Calculated properties

With GGA-PBEsol, we obtain for SrCaSi (#62) a unit-cell parameter a of 7.972 angstrom, a b lattice parameter of 4.886 angstrom and a c-axis length of 9.006 angstrom. In experiments on it, a = 8.108, b = 4.944, c = 9.17 Å (diffraction, on the paper's own axes).
With r²SCAN, we obtain for GeSc2SeTe3 (#44) a unit-cell parameter a of 5.792 angstrom, a b lattice parameter of 5.864 angstrom, a c-axis length of 11.53 angstrom, a ρ_calc of 5.292 g/cm3, a mean nearest-neighbour distance of 2.761 angstrom and a min. internuclear distance of 2.526 angstrom.
Calculations on N-site S (next to 6 Sc) in YSc5GaN7 (#8) (7.14% S-doped) with GGA-PBEsol yield a unit-cell parameter a of 10.68 angstrom, a b lattice parameter of 3.218 angstrom, a c-axis length of 9.704 angstrom, a ⟨d⟩ from the doped site to its 6 NNs of 2.429 angstrom and a volumetric strain based on volume per atom of 3.181 %.
With r²SCAN, we obtain for Sn substituting for P (site 1 of 2) in Al3AsP2 (P3m1) (1 in 18) a unit-cell parameter a of 3.946 angstrom, a c-axis length of 9.594 angstrom, a ⟨d⟩ from the doped site to its 4 NNs of 2.591 angstrom and a volumetric strain based on volume per atom of 1.464 %.
Calculations on Ta-site W in anti-CdI2-type tantalum hemicarbide (1 in every 18 substituted) with GGA-PBEsol yield a unit-cell parameter a of 3.093 angstrom, a c-axis length of 4.911 angstrom, a ⟨d⟩ from the doped site to its 3 NNs of 2.140 angstrom and a volumetric strain based on volume per atom of -0.527 %.
With GGA-PBEsol, we obtain for TiCo (#221) a unit-cell parameter a of 2.937 angstrom, a ρ_calc of 7.002 g/cm3, a mean nearest-neighbour distance of 2.543 angstrom and a min. internuclear distance of 2.543 angstrom. In experiments on TiCo (Pm-3m), a = 2.995 Å (CsCl type).
Calculations on Zn-site Ga in Nowotny–Juza lithium zinc phosphide (12.5% Ga-doped) with GGA-PBEsol yield a unit-cell parameter a of 5.691 angstrom, a ⟨d⟩ from the doped site to its 4 NNs of 2.483 angstrom and a volumetric strain based on volume per atom of 1.641 %.
Calculations on Sc2Ni2SnTe (R3m) with GGA-PBEsol yield a unit-cell parameter a of 4.281 angstrom and a c-axis length of 20.96 angstrom.
Calculations on Ga5AlP3As3 (#6) with GGA-PBE yield a unit-cell parameter a of 5.614 angstrom, a b lattice parameter of 3.979 angstrom and a c-axis length of 11.94 angstrom.
With r²SCAN, we obtain for In2GaTe3 (Immm) a unit-cell parameter a of 4.308 angstrom, a b lattice parameter of 6.203 angstrom and a c-axis length of 12.91 angstrom.
Calculations on rutile-type silica (at a (001) biaxial strain of +1.5%) with GGA-PBEsol yield a unit-cell parameter a of 4.257 angstrom and a c-axis length of 2.664 angstrom. In the lab, unstrained SiO2 (P42/mnm) shows a = 4.177, c = 2.666 Å (diffraction).
Calculations on BiAgSeTe (#160) with GGA-PBE yield a unit-cell parameter a of 4.318 angstrom and a c-axis length of 20.45 angstrom.
With r²SCAN, we obtain for Sb substituting for Sn in Nb2CSn MAX phase (P63/mmc) (12.5% Sb) a unit-cell parameter a of 3.283 angstrom, a c-axis length of 13.65 angstrom, a ⟨d⟩ from the doped site to its 12 NNs of 3.118 angstrom and a volumetric strain based on volume per atom of 0.190 %.
Calculations on MoVS2Se2 (#156) with PBE+D3(BJ) yield a unit-cell parameter a of 3.219 angstrom and a c-axis length of 12.11 angstrom.
Calculations on Ca4AlBi (#99) with GGA-PBE yield a unit-cell parameter a of 4.856 angstrom and a c-axis length of 8.489 angstrom.
Calculations on Ga-site Sn in InGaAsSb (#160) (1 in every 7 substituted) with GGA-PBEsol yield a unit-cell parameter a of 4.362 angstrom, a c-axis length of 21.28 angstrom, a ⟨d⟩ from the doped site to its 4 NNs of 2.778 angstrom and a volumetric strain based on volume per atom of 2.199 %.
Calculations on I-site Te (site 2 of 2) in β-bismuth monoiodide (#12) (1 in every 12 substituted) with r2SCAN+D3(BJ) yield a unit-cell parameter a of 14.78 angstrom, a b lattice parameter of 4.381 angstrom, a c-axis length of 10.56 angstrom, a ⟨d⟩ from the doped site to its 2 NNs of 2.963 angstrom and a volumetric strain based on volume per atom of -1.975 %.
With rVV10, we obtain for Ge-site Al in GeSb2Se4 (#160) (1 in every 4 substituted) a unit-cell parameter a of 4.099 angstrom, a c-axis length of 39.74 angstrom, a ⟨d⟩ from the doped site to its 3 NNs of 2.403 angstrom and a volumetric strain based on volume per atom of 1.186 %.
With GGA-PBEsol, we obtain for In5Sb4Bi (#44) a unit-cell parameter a of 4.658 angstrom, a b lattice parameter of 23.20 angstrom and a c-axis length of 6.536 angstrom.
Calculations on Mo-site vanadium in TiMoTe4 (#187) (1 in every 4 substituted) with rev-vdW-DF2 yield a unit-cell parameter a of 3.639 angstrom, a c-axis length of 13.64 angstrom, a ⟨d⟩ from the doped site to its 6 NNs of 2.709 angstrom and a volumetric strain based on volume per atom of -0.121 %.
With GGA-PBEsol, we obtain for Pd-site Mo in palladium ditelluride (#164) (11.1% Mo doping, -1% biaxial strain in the (0001) plane) a unit-cell parameter a of 3.998 angstrom, a c-axis length of 5.209 angstrom, a ⟨d⟩ from the doped site to its 6 NNs of 2.706 angstrom and a volumetric strain based on volume per atom of 1.443 %.
With GGA-PBE, we obtain for Hf-site Sn in hafnium carbide (#194) (1 in every 16 substituted) a unit-cell parameter a of 3.861 angstrom, a c-axis length of 4.654 angstrom, a ⟨d⟩ from the doped site to its 5 NNs of 2.322 angstrom and a volumetric strain based on volume per atom of 0.243 %.
With GGA-PBEsol, we obtain for Hf substituting for Zr in ZrNb2 (Fd-3m) (25% Hf) a unit-cell parameter a of 7.749 angstrom, a ⟨d⟩ from the doped site to its 16 NNs of 3.242 angstrom and a volumetric strain based on volume per atom of -0.299 %.
With PBE+D3(BJ), we obtain for InGaSSe (P-3m1) a unit-cell parameter a of 3.799 angstrom and a c-axis length of 16.15 angstrom.